Computed values

crystal & expt. & method & bulk modulus in the random-phase approximation [GPa] \\
\hline
Ti$_2$InC MAX phase & bulk modulus = 148 GPa (211 MAX phase, hexagonal, powder, 300 K, high-pressure synchrotron XRD in DAC) & the RPA on the bulk modulus (on r2SCAN's orbitals) & 134 \\